Simulation summary

compound & space group & case & method & remark & result & lab value \\
\hline
TaMo$_2$WTe$_8$ & Imm2 & - & rVV10 & - & density of electronic states g(E) within roughly 0.4 eV on either side of the Fermi level 0.368 states/eV per atom & - \\
AlSe & P63mc & on the lattice of GaSe & r²SCAN+D3(BJ) & - & c$_{33}$ 45.53 GPa; c$_{44}$ 11.35 GPa; Hill-averaged Poisson ratio 0.253 & - \\
CsUF$_6$ & R-3 & - & r²SCAN & - & E$_{form}$ -3.7 eV/atom & formation enthalpy = -2739 kJ/mol (298.15 K, solution calorimetry) \\
Ca3Sc2O6 & I4/mmm & - & GGA-PBEsol & - & direction-averaged hole mass m$_h$ (harmonic mean) 1.212 m_e & - \\
C$_{20}$H$_{13}$Br$_2$Sb & P-1 & - & LDA & doubtful: it includes the strain energy of another functional's geometry & E$_{form}$ 0.1 eV/atom & - \\
Sr$_3$As$_2$ & P-3m1 & - & r²SCAN & doubtful: it relaxed to a cell whose proportions differ from the given one's by over 8% & V/N 34 A^3/atom & - \\
TaRu8 & I4/mmm & -0.5% uniaxial strain along [001] & r²SCAN & - & V/N 14 A^3/atom & - \\
Pb$_3$ZrTiSnO$_9$ & Cm & -1.5% biaxial strain in the (010) plane & mBJ & - & direction-averaged hole mass m$_h$ (harmonic mean) 0.789 m_e & - \\
Ag$_2$Sb$_2$MnS$_6$ & C2/m & - & GGA-PBEsol & - & E$_{form}$ -0.3 eV/atom & - \\
ZnS & P3m1 & - & LAK & doubtful: it includes the strain energy of another functional's geometry & E$_{form}$ -1.1 eV/atom & ZnS (phase not stated): formation enthalpy = -206 kJ/mol (298 K) \\
Sr$_4$CuAg$_3$Zn$_2$ & Cm & -1% biaxial strain in the (001) plane & HSE & - & V/N 27 A^3/atom & - \\
Ti$_2$WHf$_3$ & P4/mmm & - & BEEF-vdW & - & density of electronic states g(E) within roughly 0.2 eV on either side of the Fermi level 1.932 states/eV per atom & - \\